Calculated properties

| Crystal | Symmetry | Case | measured | Method | Calculated smallest direct gap [eV] |
|---|---|---|---|---|---|
| Pb2ZrTiSe6 | Cm | - | - | r²SCANh | 1.231 |
| 6H-SiC | P63mc | started as P63mc | SiC (cubic, F-43m): smallest direct gap 6.0 eV (300 K) | DFT-r2SCAN | 3.550 |
| GeHf5N8 | I-4 | +2% biaxial strain in the (001) plane, other dimensions held | - | DFT-PBE | 1.891 |
| AlBP2 | - | sheet | - | DFT-HSE06 | 2.489 |
| Tl2TaNbO6 | P4/mmm | +3% uniaxial strain along [110] | - | DFT-HSE06 | 0.568 |
| ordered BaHf0.5Zr0.5O3 | P4/mmm | -2.4% biaxial strain in the (110) plane, other dimensions held | - | DFT-PBEsol | 3.392 |
| K2PtI6 | Fm-3m | - | K2PtI6 (P4/mnc): optical gap 1.36 eV (powder) | DFT-HSE06 | 1.191 |
| AgLiS2 | Pnnm | -0.75% uniaxial strain along [001] | - | DFT-PBEsol | 0.816 |
| GeF2 (germanium difluoride) | P2_12_12_1 | - | - | r²SCAN+rVV10 | 4.711 |
| O2PbSeZr | P4/mmm | - | - | DFT-PBEsol | 1.037 |
| BaO6PbZr2 | Amm2 | at 9 GPa | - | HSE06@PBE | 5.282 |
| Mg2CdZn3O6 | R3 | -1.2% uniaxial strain along [0001] | - | HSE03 | 2.725 |